Calculated properties

With r²SCAN, we obtain for Y8Ge3TeSe4 [R-3m, rhombohedral] a density of states within about 0.4 eV of the Fermi energy of 0.243 states/eV per atom. With GGA-PBEsol, we obtain for a neutral aluminum vacancy (VAl) (next to 3 Ag and 9 Al) in TiAgAl3 [R3m, rhombohedral] (35-atom cell, μi = μi(pure element)) an energy of formation of 1.15 eV. Calculations on VWSi4 [P4/mmm, tetragonal] with r²SCAN yield a volume per atom of 13.0 A^3/atom. When ScSb (Fm-3m) is measured, the formation enthalpy is -224 kJ/mol (298 K, direct synthesis calorimetry). Calculations on scandium monoantimonide [P6_3/mmc, hexagonal] with WC (remark: doubtful: it includes the strain energy of another functional's geometry) yield a formation energy per atom of -0.99 eV per atom. Calculations on a substitutional bismuth impurity at the antimony site (BiSb) in Zr6PtSb2 [P31m, trigonal] (1 out of 12) with SCAN+rVV10 (remark: doubtful: it includes the strain energy of another functional's geometry) yield a ΔE_sub of 0.76 eV. Calculations on a (110)-oriented KCuH2 surface [C2/m, monoclinic] (12.5 Å thick film) with LDA (remark: doubtful: it includes the strain energy of another functional's geometry) yield a γ_surf of 0.69 J m-2. With GGA-PBEsol, we obtain for a (001) thin film of AuBiO2 (around 12 Å in thickness, indices relative to the ordered structure's axes) a CBM depth below vacuum of 3.41 eV. With GGA-PBEsol, we obtain for a (010)-oriented Cs2CdAsH surface [P2_1/m, monoclinic] (6.7 Å thick film) a CBM depth below vacuum of 1.56 eV. Calculations on CrMnFeNi5 [Immm, orthorhombic] with MEAM (force field) yield a volume per atom of 11.4 A^3/atom. With r²SCAN, we obtain for a (110)-oriented Ta4NbW surface [P4/mmm, tetragonal] (9.2 Å thick film) a work function Φ of 4.80 eV. Calculations on a neutral palladium-on-hafnium antisite defect (PdHf) in Hf3PdNiAuAl3 [P3, trigonal] (27-atom cell, μi = μi(pure element)) with MS0 (remark: doubtful: it includes the strain energy of another functional's geometry) yield an energy of formation of 0.93 eV. Calculations on a neutral gallium-on-antimony antisite defect (GaSb) in Ga3AlP2Sb2 [C2, monoclinic] (32 atoms per supercell) with HSE yield a calculated largest Eg near the Fermi energy of 0.796 eV, a calculated energy separation between the highest filled and lowest empty states of 0.000 eV and a highest spin moment of any atom of 0.291 μB.